DFT results

- Mg2ZrGeO6 (space group R3): DFT-PBE calculated lowest direct band-gap energy E_dir 3.559 eV
- monoclinic Pt4SSe4Te3 (space group Cm): PBE+D3(BJ) average DOS within approximately ±0.4 eV of the Fermi level 0.318 states/eV per atom
- CuAu-ordered Ga2PAs (space group P-4m2), +0.5% biaxial strain in the (001) plane: DFT-PBE (remark: doubtful) static relative permittivity 15.4
- tetragonal PbSrSn2O6 (space group P4/mmm): MACE-MPA-0 (machine-learned potential) G_VRH 81.79 GPa, VRH Young's modulus 205.5 GPa, elastic tensor component C11 260.8 GPa, elastic tensor component C12 80.32 GPa, elastic tensor component C13 80.13 GPa, elastic tensor component C33 262.9 GPa
- C, sheet, +1.6% biaxial strain in its plane: DFT-PBEsol lowest zone-centre optic mode frequency (negative when imaginary) 877.7 cm-1
- IrCo (space group R-3m), -1.6% biaxial strain in the (0001) plane: DFT-PBEsol ε⊥ (normal to the (0001) plane) 0.793 %
- tetragonal LaRu2Cd2B (space group P4/mmm), biaxial ε∥ = +1.5%, (001) plane: optB88-vdW volume per atom 19.2 A^3/atom
- TiS2, freestanding sheet, fixed HfS2 cell: DFT-PBE mean NN distance 2.484 Å, thickness t measured between outermost atomic centres 2.642 Å, mean distance d_avg of the 6 nearest atoms from the Ti site 2.484 Å
- rhombohedral ZrMoN2 (space group R-3m): DFT-PBE average DOS within approximately ±0.2 eV of the Fermi level 0.560 states/eV per atom, mean carrier speed at the Fermi energy 4.664 10⁵ m/s
- rock-salt ScN (space group Fm-3m), +2.25% shear, axes [001] and [110]: LAK (remark: without LO-TO splitting) highest phonon wavenumber at q = 0 (without LO–TO splitting) 331 cm-1 [expt.: ScN (Fm-3m): highest zone-centre phonon 340.7 cm⁻¹ (film, spectroscopic ellipsometry)]
- monoclinic ordered Ta0.5Nb0.5C (space group Cm), [001] axis strained uniaxially by -1%: DFT-PBE average DOS within approximately ±0.4 eV of the Fermi level 0.327 states/eV per atom
- hexagonal La2VMoN4 (space group P-6m2), under biaxial strain of +3% in the (0001) plane, other dimensions fixed: DFT-PBEsol average DOS within approximately ±0.2 eV of the Fermi level 0.421 states/eV per atom, ΔE vs. the undeformed cell 26.94 meV atom⁻¹, mean in-plane stress (negative in compression) 11.21 GPa
- Ge4SSe2Te (space group Pm), -1.5% uniaxial strain along [100]: r²SCAN+rVV10 distance from Se to its farthest first-shell neighbor 2.576 Å, mean lateral strain ε_lat 0.395 %
- hexagonal LiCl (space group P63mc): DFT-PBEsol lattice parameter along the a axis 3.882 Å, c-axis length 6.167 Å, density 1.749 g cm⁻³, mean NN distance 2.355 Å, minimum distance from Li to its nearest neighbors 2.355 Å, distance from Li to its farthest first-shell neighbor 2.361 Å [expt.: LiCl (P63mc): a = 3.852, c = 6.118 Å (film, 223 K, powder X-ray diffraction); LiCl (cubic, Fm-3m): density 2.07 g/cm³ (298 K)]
- cubic ReCoCuPb (space group F-43m): DFT-PBE (remark: doubtful) spin polarization near the Fermi level 18.15 %
- trigonal TiO2 (space group P3121), biaxial ε∥ = +2.4%, (0001) plane: MACE-MPA-0 (machine-learned potential) ΔE vs. the undeformed cell 4.206 meV atom⁻¹, mean in-plane stress (negative in compression) 0.630 GPa